| compound | symmetry | system | method | remark | result | experiment |
|---|---|---|---|---|---|---|
| SnIn2Au2Sb | P-4m2, tetragonal | Ge-for-Sb substitution, site fraction 1/4 | PET-OMAD-S (machine-learned potential) | - | substitution energy 0.1 eV | - |
| MgMn2O8 | P-3m1 | - | HSEsol | - | computed band gap 2.8 eV | - |
| Au4GeBi2 | P21/m, monoclinic | neutral Au-on-Bi antisite defect (next to 6 Au and 1 Ge), 28-atom supercell, referenced to the pure elements | DFT-PBEsol | - | formation energy 0.6 eV | - |
| SrTl2S2 | R-3m | - | rev-vdW-DF2 | - | volume 30 Å³ per atom | - |
| Y2NBi | - | film with its surfaces parallel to the (100) planes, film thickness ~11 Å, plane indexed on the ordered lattice, Al replacing the outermost Y atoms | DFT-r2SCAN | - | computed band gap 0.0 eV | - |
| trigonal K2GeF6 | - | neutral F-site vacancy, simulation box of 27 atoms | vdW-DF-cx | doubtful: differences from other cells or methods may come from unequal k-meshes, smearings or other settings | largest spin moment on one atom 0.478 μB | - |
| Al5In2P2As5 | Cm, monoclinic | - | optB88-vdW | - | computed widest gap near the Fermi level 1.171 eV; computed gap between filled and empty levels 1.171 eV | - |
| In3Ga2Al3N8 | Cmm2 | Ge substituting for Ga (site 2 of 2), 1 in 4 | DFT-r2SCAN | - | lattice constant a 6.554 Å; lattice constant b 6.586 Å; lattice constant c 9.277 Å; mean distance from the doped site to its 4 nearest neighbours 1.893 Å; change in volume per atom 0.494 % | - |
| In3GaP3Sb | Amm2 | - | r²SCAN+SOC | - | electron effective mass 0.06 electron masses | - |
| Ir2PtCo3 | P4/mmm | - | DFT-r2SCAN | doubtful | volume 13 Å³ per atom | - |
| In4Cu3Mn | I4/mmm, tetragonal | - | DFT-PBEsol | - | bulk modulus 93 GPa | - |
| NaO2Cl(100) surface | C2/c, monoclinic | d_slab = 5.8 Å | HSE12 | - | ionization energy 6.6 eV | - |
| La3Se2S | P-3m1 | neutral La vacancy (next to 3 S and 3 Se), 24-atom cell, from the pure elements | DFT-r2SCAN | - | formation energy 2.1 eV | - |
| Sn3Ag8(100) surface | C2/m, monoclinic | d_slab = 4.5 Å | DFT-HSE06 | doubtful: it includes the strain energy of another functional's geometry | surface energy 0.8 J/m² | - |
| KLi2SbSe4 | I-42m | - | DFT-PBEsol | doubtful | static dielectric constant 9 | - |
| Zr3C(11-20) surface | R-3m, rhombohedral | d_slab = 4.9 Å | DFT-PBEsol | - | work function 3.3 eV | - |
| tetragonal CuSrO2 | - | Ir-for-Sr substitution, site fraction 1/8 | MS-B86bl | doubtful: it includes the strain energy of another functional's geometry | substitution energy 7.7 eV | - |
| ZnLiNaO2(100) surface | C2/m, monoclinic | d_slab = 5.3 Å | DFT-HSE06 | - | computed smallest direct gap 3.383 eV | - |
| GaAg2CaS4 | I-42m, tetragonal | - | DFT-PBEsol | - | lowest optical phonon at the zone centre (negative if imaginary) 14.38 cm⁻¹ | - |
| Ga3In2As3Sb2 | Cm, monoclinic | - | PET-OMat-S (machine-learned potential) | - | lowest optical phonon at the zone centre (negative if imaginary) 40.80 cm⁻¹ | - |
| CoRuCaAs2 | I-4m2, tetragonal | - | MACE-MPA-0 (machine-learned potential) | - | shear modulus (Hill average) 29.03 GPa; Young's modulus (Hill average) 75.92 GPa; elastic constant C11 160.8 GPa; elastic constant C12 57.45 GPa; elastic constant C13 46.51 GPa; elastic constant C33 57.57 GPa | - |
| Zr6ScHfSb4P4 | Cm, monoclinic | - | DFT-HSE06 | - | density of states within about 0.4 eV of the Fermi level 0.304 states/eV per atom | - |
| CrK2FrO4 | I-42m, tetragonal | - | DFT-r2SCAN | - | volume 20 Å³ per atom | - |
| MnTa | - | film with its surfaces parallel to the (110) planes, approximately 13 Å thick, with Ru on the outermost Mn sites | rMS-RPBEl | - | density of states within about 0.2 eV of the Fermi level 0.447 states/eV per atom | - |
| RuCuAl2 | Fm-3m | (110) surface, 6.3 Å film | BEEF-vdW | - | density of states within about 0.2 eV of the Fermi level 0.448 states/eV per atom | - |
| HfZr4C4N | I4/mmm | - | optB88-vdW | - | density of states within about 0.2 eV of the Fermi level 0.163 states/eV per atom | - |
| AgCoBa2N | P4/mmm, tetragonal | neutral Co-site vacancy, simulation box of 30 atoms | DFT-PBEsol | - | density of states within about 0.4 eV of the Fermi level 0.490 states/eV per atom; spin polarisation near the Fermi level -2.67 %; net spin moment of the cell 1.272 μB; largest spin moment on one atom 0.572 μB | - |
| Ba2CdTeO6 | R-3 | - | DD-r²SCANH | - | computed widest gap near the Fermi level 4.192 eV; computed gap between filled and empty levels 4.192 eV | Ba2CdTeO6 (I4/m): band gap = 3.3 eV (powder, diffuse reflectance) |
| Sn2Rh | I4/mcm, tetragonal | In-for-Sn substitution, site fraction 1/16 | DFT-HSE06 | - | density of states within about 0.4 eV of the Fermi level 0.289 states/eV per atom | - |
| LaCa4Se5 | - | film with its surfaces parallel to the (001) planes, ≈15-Å-thick layer, film plane {100} in the underlying cubic frame, outermost Ca exchanged for Sr | DFT-r2SCAN | - | density of states within about 0.2 eV of the Fermi level 0.152 states/eV per atom | - |
| CuAg3Pd12 | P4/mmm, tetragonal | neutral Ag-on-Pd antisite defect (site 5 of 5), 32-atom supercell, referenced to the pure elements | BEEF-vdW | doubtful: it includes the strain energy of another functional's geometry | formation energy 0.0 eV | - |
| alpha-Co2Si | - | - | mBEEF | - | density of states within about 0.4 eV of the Fermi level 0.637 states/eV per atom; spin polarisation near the Fermi level -15.76 %; largest spin moment on one atom 1.036 μB | - |